DFT results

compound	symmetry	case	functional	remark	result	experimental value
ordered Ir2Si0.5Ge0.5	P-6m2	-	PBE	-	average DOS within approximately ±0.2 eV of the Fermi level 0.499 states/eV per atom	-
Gd2Cu3P4	Ibam	-	PBE+U	-	total magnetic moment per atom 0.00 Bohr magnetons per atom	-
Mn6RuPtC2	P4/mmm	-	revTPSS	doubtful	average DOS within approximately ±0.2 eV of the Fermi level 0.625 states/eV per atom; spin polarisation of the electronic states near the Fermi level 23.65 %; maximum local spin moment 3.172 Bohr magnetons	-
tetragonal perovskite PbTiO3	-	under uniaxial strain of -1.2% in the [100] direction	PBE	-	atomic volume 14.1 A^3/atom	unstrained PbTiO3 (P4mm): volume = 12.67 Å³/atom (158 K, diffraction)
delta-WN	P-6m2	-1.5% equibiaxial strain in (11-20)	PBEsol	-	(11-20) out-of-plane strain 1.138 %	-
HfTa2MoC4	R3m	-3% uniaxial strain along [1-100]	PBEsol	-	average DOS within approximately ±0.2 eV of the Fermi level 0.310 states/eV per atom; total energy per atom referenced to zero strain 15.89 meV per atom; uniaxial stress (+ tensile, − compressive) -15.40 GPa	-
CuNbO3	R-3c	+2% equibiaxial strain in (0001)	PBE	-	total energy per atom referenced to zero strain 7.926 meV per atom	-
NiAs-type CrTe	P6_3/mmc	-	PBEsol	not the ground state	average DOS within approximately ±0.2 eV of the Fermi level 1.248 states/eV per atom; maximum local spin moment 3.325 Bohr magnetons	ordered moment = 2.45 μB (NiAs type, for Cr)